Computed values

| Crystal | Space group | Case | Method | Remark | Result | measured |
|---|---|---|---|---|---|---|
| CoFeGa4O8 | F-43m | at 9 GPa | PBEsol | - | largest local magnetic moment (spin contribution) 3.188 μ_B | - |
| CdBiO2Cl | Cmcm | - | PBE0@PBE | - | calculated VBM–CBM gap 3.81 eV | - |
| Ag3In3SnSb | Pm | -2.4% biaxial strain in the (010) plane | LDA | - | average DOS within approximately ±0.2 eV of the Fermi level 0.339 states/eV per atom; elastic strain energy 4.732 meV/atom; average of the two in-plane principal stresses (tension taken as positive) -1.599 GPa | - |
| Ge5Si | P-3m1 | -2% biaxial strain in the (0001) plane | r2SCAN | without LO-TO splitting | ω_max(Γ) 415 1/cm | - |
| Mn2SeTe | P3m1 | on the lattice of Zn2SeTe | PBE | - | magnetic moment per atom 2.43 μB/atom | - |
| SnGe2Si2 | Cm | - | GFN1-xTB (tight binding) | - | θ_D^el 311.9 K | - |
| Fe2BaPAs | I4mm | +1.2% uniaxial strain along [110] | PBEsol | - | average DOS within approximately ±0.2 eV of the Fermi level 0.557 states/eV per atom; elastic strain energy 1.257 meV/atom; stress along the uniaxial loading direction (positive for tension) 1.930 GPa | - |
| Al3Ga3In2N8 | Pm | +1.12% shear strain between [001] and [010] | PBE | - | mean nearest-neighbor separation 1.947 Å; shortest In–X distance (X in the first shell) 2.085 Å; maximum distance from In to its first-shell neighbors 2.208 Å | - |
| V3Ta2Si | P6_3/mmc | - | LDA | doubtful: it includes the strain energy of another functional's geometry | ΔE_f -0.36 eV atom⁻¹ | - |
| fluorite CaF2 | - | +2% biaxial strain in the (001) plane | PBE | - | atomic volume 14.4 Å3/atom | unstrained CaF2 (Fm-3m): volume 13.50 Å³/atom (100 K, diffraction) |
| AlB3N4 | Imm2 | at 2 GPa | r2SCAN+D3(BJ)-ATM | - | atomic volume 9.9 Å3/atom | - |
| AlWTi | P-6m2 | - | rev-vdW-DF2 | - | density of states at the Fermi energy 0.443 states/eV per atom; Fermi velocity averaged over the Fermi surface 5.032 10⁵ m/s | - |